Cd4SSeTe2 (R3m), biaxially strained by +4.5% in the (0001) plane, cell otherwise fixed by DFT-PBE → mean nearest-neighbour distance 2.764 angstrom, minimum distance from Te to its nearest neighbors 2.893 angstrom, maximum distance from Te to its first-shell neighbors 2.905 angstrom
Sc3NiO6 (Cmc21) by DFT (r2SCAN) → magnetic moment 0.30 μB per atom
MoSiC2 (P-4m2) by MACE-MPA-0 (machine-learned potential) → lowest q = 0 optical phonon frequency ν_opt (minus sign if imaginary) 206.1 cm^-1
FeCoPt (C2/m), ε_biax = +1% in the (100) plane by rSCAN → electronic DOS in a window of about ±0.2 eV centered on the Fermi energy 0.771 states/eV per atom, electron spin polarization in an energy window around E_F -65.10 %, maximum atom-resolved spin moment 3.045 μB
layered LiNiO2 (R-3m), ε_biax = +1.5% in the (0001) plane by revPBE → ⟨v_F⟩ 1.529 10⁵ m/s, electron spin polarization in an energy window around E_F 100 %, maximum atom-resolved spin moment 0.801 μB
HfZr3N4 (C2/m), +0.8% [010] uniaxial strain by DFT (r2SCAN) → length of lattice vector a 10.69 angstrom, length of lattice vector b 3.254 angstrom, unit-cell parameter c 5.589 angstrom, volumetric mass density 8.812 g/cm³, mean nearest-neighbour distance 2.260 angstrom, minimum distance from Zr to its nearest neighbors 2.290 angstrom
Pt2GaSb (Pmn21), +2.4% biaxial strain in the (001) plane by WC → V/N 18.3 Å^3/atom
Be3Cd2Zn2Se7 (R3m) by DFT-PBEsol → E_form -0.61 eV per atom
Ba2MnTeO6 (I4/mmm) by PBE+U → length of lattice vector a 5.881 angstrom, unit-cell parameter c 8.300 angstrom
Mn5CdTe (P4/mmm) by DFT-PBEsol → E_form 0.38 eV per atom
Ba2ZrSnO6 (P4/mmm), -0.5% [100] uniaxial strain by rigid-ion Morse (force field) → total energy per atom referenced to zero strain 0.326 meV atom⁻¹, uniaxial stress (tension positive) -1.462 GPa
In4Ga2As3Sb3 (Amm2), at 4.5 GPa by PBE+D4 → electronic DOS in a window of about ±0.4 eV centered on the Fermi energy 0.309 states/eV per atom
MoSSe (P-6m2), ε_biax = +1% in the (0001) plane by GW (G0W0@PBE) → calculated band-gap energy 0.90 eV [lab value: MoSSe (P3m1): optical gap = 1.68 eV (film, 1 layer, photoluminescence)]
KCaI3 (P4/mbm) by PET-MAD-S 1.6 (machine-learned potential) → elastic constant C44 6.81 GPa, Hill-averaged Poisson ratio 0.303, polycrystalline longitudinal sound velocity 2.806 km/s, aggregate shear-wave velocity V_S 1.491 km/s, Debye temperature Θ_D from the average sound velocity 141.0 K
Ba2MnSO6 (Fm-3m) by PBE+U → V/N 12.6 Å^3/atom
Sc3InAl2N6 (Cm), +1.5% biaxial strain in the (001) plane, other dimensions held by DFT-PBE (remark: doubtful) → orientationally averaged effective hole mass (harmonic average) 0.625 m0
LuGa2AlS6 (R3) by SevenNet-l3i5+D3(BJ) (machine-learned potential) → G_VRH 27.48 GPa, Hill Young's modulus E_H 74.61 GPa, elastic constant C11 139.3 GPa, elastic constant C12 79.56 GPa, elastic constant C13 55.69 GPa, elastic constant C33 128.3 GPa
ZrCl4 (P2/c), 3 GPa by GLLB-SC → calculated band-gap energy 5.47 eV
MoTaSe4, sheet by DFT-PBEsol → calculated band-gap energy 0.00 eV
Ba2ZrTiO6 (Amm2) by DFT-PBE → V/N 14.1 Å^3/atom
MnNbAs2 (P-3m1), ε_biax = -2% in the (0001) plane by MACE-MPA-0 (machine-learned potential) → total energy per atom referenced to zero strain 3.274 meV atom⁻¹, mean in-plane stress (negative in compression) -1.686 GPa
CuGaAsCl (I212121) by DFT-PBE (remark: without LO-TO splitting) → highest-frequency Γ mode without LO–TO splitting 291 cm^-1
V2WC3 (I4/mmm), at the lattice parameters of Ta2WC3 by DFT-PBE → calculated band-gap energy 0.00 eV
Ga2TeSe (P3m1), at 2 GPa by PBE+D3(BJ) → V/N 25.7 Å^3/atom
In2PSb (R3m), ε_biax = -2% in the (0001) plane by DFT-PBE → electronic DOS in a window of about ±0.2 eV centered on the Fermi energy 0.060 states/eV per atom, total energy per atom referenced to zero strain 7.641 meV atom⁻¹, mean in-plane stress (negative in compression) -2.010 GPa
ZrTaC (R3m) by SevenNet-0 (machine-learned potential) → elastic constant C44 32.30 GPa, Hill-averaged Poisson ratio 0.376, polycrystalline longitudinal sound velocity 5.082 km/s, aggregate shear-wave velocity V_S 2.264 km/s, Debye temperature Θ_D from the average sound velocity 305.5 K
Zr2Nb3C2N3 (R3m), ε_biax = -2% in the (11-20) plane by DFT (r2SCAN) → electronic DOS in a window of about ±0.2 eV centered on the Fermi energy 0.321 states/eV per atom, total energy per atom referenced to zero strain 17.46 meV atom⁻¹, mean in-plane stress (negative in compression) -12.33 GPa
Hg2SSe (Cm), +2.4% biaxial strain in the (001) plane by optB88-vdW → total energy per atom referenced to zero strain 4.760 meV atom⁻¹, mean in-plane stress (negative in compression) 1.125 GPa
Hg8SSe4Te3 (P3m1) by PET-OMat-S (machine-learned potential) → bulk modulus B 38 GPa
AlBNP (P-6m2) by PBE+D3(BJ) (remark: without LO-TO splitting) → highest-frequency Γ mode without LO–TO splitting 1026 cm^-1
MgPbS2 (Pmmn) by GW (G0W0@PBE) → calculated band-gap energy 1.69 eV
Na4TiSiF12 (R-3m) by MACE-MPA-0 (machine-learned potential) (remark: without LO-TO splitting) → highest-frequency Γ mode without LO–TO splitting 760 cm^-1